Calculated properties

- aluminum nitride in R3m, rhombohedral, at a pressure of 5 GPa: MEAM (force field) volume 10.2 Å³/atom; vs experiment: AlN (P63mc) at ambient pressure: volume 10.43 Å³/atom (diffraction)